[r2SCAN+rVV10] SrPbTeO₆ [P312, No. 149], +3% shear strain between [0001] and [11-20]: ΔE vs. the undeformed cell = 1.687 meV/atom, shear stress τ = 1.178 GPa
[PET-OMAD-S (machine-learned potential)] Ir3Ga2Al [P4/mmm] (remark: without LO-TO splitting): highest optical phonon frequency at Γ = 356 1/cm
[HISS] Ru₃Zn [P-6m2, No. 187], +1% biaxial strain in the (10-10) plane: density of states within about 0.2 eV of the Fermi energy = 0.385 states/eV per atom, Fermi velocity averaged over the Fermi surface = 7.256 10⁵ m/s, ΔE vs. the undeformed cell = 4.802 meV/atom, mean in-plane normal stress in the tension-positive convention = 5.627 GPa
[DFT (r2SCAN)] AgGeP₂ [I-42d, No. 122]: formation energy = 0.09 eV per atom
[hybrid DFT (HSE06)] FrCsBr₂Cl₂ [P-1, No. 2]: formation energy = -1.43 eV per atom
[DFT (r2SCAN)] Li2InAlS4 [I-4]: hole eff. mass (directional harmonic avg.) = 0.908 m_0, ω_max(Γ) of the simulation cell = 432.7 1/cm
[DFT (PBEsol)] Cu₂SnSb [R3m, No. 160]: V/N = 19.4 Å³ per atom
[DFT (r2SCAN)] HfMoB₄ [Immm, No. 71]: resistivity ρ at 300 K = 17.1 μΩ-cm
[AM05] LaY₂NC₂ [P-3m1, No. 164], -2% biaxial strain in the (0001) plane: computed band-gap energy = 0.00 eV
[DFT (PBEsol)] VFeP [P6₃/mmc, No. 194]: formation energy = -0.59 eV per atom
[hybrid DFT (HSE06)] AgCu5 [P-62m]: V/N = 13.0 Å³ per atom
[DFT (PBEsol)] isoferroplatinum (FePt₃), -1.6% biaxial strain in the (001) plane (remark: not the ground state): computed band-gap energy = 0.00 eV
[WC] NaIrS₂ [P-3m1, No. 164]: formation energy = -0.76 eV per atom
[revTPSS] L11 PdAg [R-3m, No. 166] (remark: doubtful: it includes the strain energy of another functional's geometry): formation energy = -0.06 eV per atom
[hybrid DFT (HSE06)] ZrTe [P-6m2], +1.5% uniaxial strain along [11-20]: V/N = 23.9 Å³ per atom [measured: unstrained ZrTe (P-6m2): volume 23.63 Å³/atom (diffraction)]
[DFT (r2SCAN)] ordered Mg₀.₇₅Zn₀.₂₅Te [P-43m, No. 215]: lowest optical phonon frequency at Γ (imaginary shown as negative) = 57.89 1/cm, ⟨ε∞⟩ = 5.566, long-wavelength index of refraction (isotropic average) = 2.359, signed birefringence (nε − nω) = 0.000